At the r2SCAN level, LaCu5 intermetallic (F-43m) shows a polycrystalline Poisson's ratio ν (Hill average) of 0.385, a polycrystalline P-wave velocity of 4.140 km/s, a speed of sound (shear waves, polycrystal) of 1.793 km/s and a Debye temperature from elastic constants of 243.6 K. Experiment gives LaCu5 (Haucke compound, P6/mmm) a Debye temperature of 258.9 K (polycrystal, calorimetric, low-temperature calorimetry).
At the vdW-DF-cx level, GeIn2S4 (C2/m) shows a calculated E_gap of 0.46 eV.
According to OFR2, ScPtNiGe2 (I-4m2) (remark: doubtful: it includes the strain energy of another functional's geometry) has a ΔHf of -0.61 eV per atom.
At the HSE06 level, o-hafnium(IV) oxide (Pca2_1) (shear strain of +3.38% between the [010] and [001] directions) shows a calculated E_gap of 6.05 eV. Experiment gives unstrained HfO2 (phase not stated) a band gap of 5.8 eV.
At the PBEsol level, SrLuF5 (strontium lutetium fluoride) (Immm) (remark: doubtful) shows a hole eff. mass (directional harmonic avg.) of 3.216 m_e.
At the PBEsol0 level, ordered Cs0.5K0.5Te0.5Se0.5 (P3m1) (uniaxially strained by -1.2% along [11-20]) shows a calculated Eg^dir of 2.350 eV.
At the PBEsol level, YZrSbO6 (P-31c) shows a total-energy difference E − E(ordered P312) of -2.347 meV per atom.
According to LDA, Cd4SSe2Te (R3m) has an average volume per atom of 22.4 Å³/atom.
At the PET-OMAD-S (machine-learned potential) level, BaLuP2O8 (P-3m1) shows an average volume per atom of 15.4 Å³/atom.
At the PBEsol level, Cu2HgGeSe2Te2 (C2) shows a density of electronic states g(E) within roughly 0.2 eV on either side of the Fermi level of 0.066 states/eV per atom.
According to PET-OMAD-S (machine-learned potential), SnSi4C (Imm2) (biaxially strained by -3.6% in the (001) plane) has an average volume per atom of 17.6 Å³/atom.
At the SCAN level, BaAg2SiS3Se (P1) (remark: doubtful: it includes the strain energy of another functional's geometry) shows a ΔHf of -1.03 eV per atom.
According to PET-MAD-S 1.6+D3(BJ) (machine-learned potential), YAuSnS3 (yttrium gold tin sulfide) (Cmcm) has an average volume per atom of 23.8 Å³/atom.
At the PBEsol level, Sr3Rh7Cu2 intermetallic (R-3m) (pressurized to 5 GPa) shows an average volume per atom of 16.8 Å³/atom.
According to PET-OMat-S (machine-learned potential), K3BrI2 (Imm2) has an average volume per atom of 59.4 Å³/atom.
According to HSE06+D3(BJ), C4H10N2O4 (P212121) (at 8 GPa) has a calculated E_gap of 6.59 eV. Measurements on C4H10N2O4 (P212121) at ambient pressure find an optical gap of 5.1 eV (single crystal, UV-vis absorbance and diffuse reflectance edge).
At the r²SCAN+rVV10 level, Hf2Ni2AlAs (I-42d) (+2% uniaxial strain along [001]) shows an average volume per atom of 16.7 Å³/atom.
According to MEAM (force field), CoPd5 intermetallic (R32) (pressurized to 12 GPa) has an average volume per atom of 13.3 Å³/atom.
According to SevenNet-0 (machine-learned potential), CsLi2Br3 (P-4m2) has a Hill shear modulus of 8.05 GPa, a Young's modulus (Voigt–Reuss–Hill average) of 20.59 GPa, an elastic stiffness c11 of 28.52 GPa, an elastic stiffness c12 of 5.86 GPa, an elastic stiffness c13 of 11.66 GPa and an elastic stiffness c33 of 24.36 GPa.
According to MACE-MPA-0 (machine-learned potential), SnMg4O5 (tin magnesium oxide) (I4/mmm) (remark: without LO-TO splitting) has a highest Γ-point phonon frequency of 553 cm^-1.
According to HSE06, BaRhIrSn2 (I-4m2) has a compression modulus of 71 GPa.
At the r2SCAN level, SrCaRuH6 (F-43m) shows a ΔHf of -0.69 eV per atom.
According to PBEsol, ordered Tl2Se2.5Te0.5 (I4/m) has an average volume per atom of 26.8 Å³/atom.
According to HSE06, CaRuC (calcium ruthenium carbide) (P4/nmm) (pressurized to 6 GPa) has a calculated E_gap of 0.00 eV.
At the PBEsol+DMFT level, niobium tetratelluride (P4/mcc) (biaxially strained by +1.5% in the (100) plane) shows a maximum dynamically screened moment of a d shell in the paramagnetic state of 0.087 Bohr magnetons, a maximum equal-time d-shell moment of 1.744 Bohr magnetons and a quasiparticle mass enhancement 1/Z of 1.067.
According to HSE06, GeSi10C5 (P3m1) has a density of electronic states g(E) within roughly 0.4 eV on either side of the Fermi level of 0.105 states/eV per atom.
According to r2SCAN, Cs2CuF4 (I4/mmm) has a net magnetic moment μ of 0.14 μ_B/atom.
According to HSE06, MnFe2PdCo2 intermetallic (P4mm) (remark: doubtful: it includes the strain energy of another functional's geometry) has a ΔHf of -0.33 eV per atom.
According to PBEsol, YPd4Cu2Al intermetallic (R-3m) has an average volume per atom of 15.0 Å³/atom.
At the PBEsol level, SnTiO3 (tin titanium oxide) (Amm2) shows a hole eff. mass (directional harmonic avg.) of 0.435 m_e.
At the PBEsol level, PbTiSe3 (lead titanium selenide) (Amm2) shows a ΔHf of -0.67 eV per atom.
At the HSE06 level, sodium hexafluorotantalate (P4_2/mcm) (shear strain of +4.5% between the [001] and [110] directions) shows a calculated E_gap of 8.48 eV.